HfZrIr₆B (F-43m, No. 216), +3% isotropic strain within the (001) plane | r²SCAN | cell volume per atom: 15 Å³ per atom
La₂Al₄Si₄ON (P4/mmm, No. 123) | GGA-PBEsol | cell volume per atom: 17 Å³ per atom
W2Si3Ge (Amm2) | AM05 | formation energy from the elements: -0.4 eV per atom
CuRhF₆ (P-3, No. 147) | GGA-PBEsol (remark: doubtful) | formation energy from the elements: -1.4 eV per atom
Cd₃Hg₂ZnTe₆ (P3m1, No. 156), +1.6% isotropic strain within the (0001) plane | HSE | unit-cell edge length a: 4.658 Å | cell parameter along the c axis: 22.38 Å | crystallographic density Dx: 6.198 g/cm3 | nearest-neighbor distance averaged over all atoms: 2.815 Å | shortest Te–neighbor distance in the first coordination shell: 2.676 Å | distance from tellurium to the furthest atom in its first coordination sphere: 2.852 Å
TaRu8 (I4/mmm), +0.5% uniaxial strain along [001] | GGA-PBEsol | electronic DOS in a window of about ±0.2 eV centered on the Fermi energy: 1.114 states/eV per atom | E_strain: 0.331 meV per atom | σ_uniaxial (tensile > 0): 1.598 GPa
MgCdZnSnS₄ (I-4, No. 82) | DFT-LDA | me*: 0.54 m₀
SnCd₃SeTe₃ (Amm2, No. 38) | r²SCAN | cell volume per atom: 33 Å³ per atom
CoNiMn₂ (P-6m2, No. 187) | AM05 | electronic DOS in a window of about ±0.2 eV centered on the Fermi energy: 1.465 states/eV per atom
AlSiTe₃ (C2/m, No. 12) | r²SCAN | me*: 0.45 m₀
PtI₂Br (C2/c, No. 15), (001) in-plane biaxial strain of +2%, no out-of-plane cell relaxation | r²SCAN | computed energy band gap: 0.4 eV
A15 V₃Pd, ε_[111] = +1.5%, uniaxial | PET-OMAD-S (machine-learned potential) | cell volume per atom: 13 Å³ per atom [observed: unstrained V3Pd (Pm-3n): volume = 13.96 Å³/atom (diffraction)]
Co₃Ni (P-6m2, No. 187), -0.5% isotropic strain within the (0001) plane | MEAM (force field) | cell volume per atom: 11 Å³ per atom
Hf₄Zr₄Mo₃WIr₄ (P-43m, No. 215), +1.5% isotropic strain within the (001) plane | AM05 | electronic DOS in a window of about ±0.4 eV centered on the Fermi energy: 0.839 states/eV per atom
Pb₂STe (R3m, No. 160), +0.5% isotropic strain within the (0001) plane | r²SCAN | E_strain: 0.326 meV per atom | avg. in-plane stress (+ = tension): 0.356 GPa
Zr3NbAl2C2 (P3m1), +2% biaxial strain in the (0001) plane | BEEF-vdW | cell volume per atom: 17 Å³ per atom
Al₃Cu₄ (I4/mmm, No. 139) | GGA-PBEsol | cell volume per atom: 13 Å³ per atom
V₁₅Co (Cmmm, No. 65) | GGA-PBEsol | cell volume per atom: 13 Å³ per atom
Ba2SrWO6 (C2/m), +0.75% biaxial strain in the (010) plane | HSE | distance from oxygen to the furthest atom in its first coordination sphere: 1.931 Å | out-of-plane strain normal to (010): -0.645 %
YAlGeO5 (Pbam), +4.5% biaxial strain in the (010) plane | DFT-LDA | computed energy band gap: 3.7 eV
In₅AuSb₆ (C222, No. 21) | r²SCAN | cell volume per atom: 34 Å³ per atom
WMoS2Te2 (P-3m1) | r2SCAN+D3(BJ) | unit-cell edge length a: 3.331 Å | cell parameter along the c axis: 26.67 Å | crystallographic density Dx: 7.766 g/cm3 | nearest-neighbor distance averaged over all atoms: 2.566 Å
Nb8AlCr3Mo4 (Pm-3m), on the lattice of Nb8Ta3AlMo4 | TPSS | electronic DOS in a window of about ±0.4 eV centered on the Fermi energy: 1.024 states/eV per atom
Hf₆GaAs₂ (P3, No. 143) | MACE-MPA-0 (machine-learned potential) (remark: without LO-TO splitting) | maximum zone-center phonon frequency (no LO-TO splitting): 220 cm-1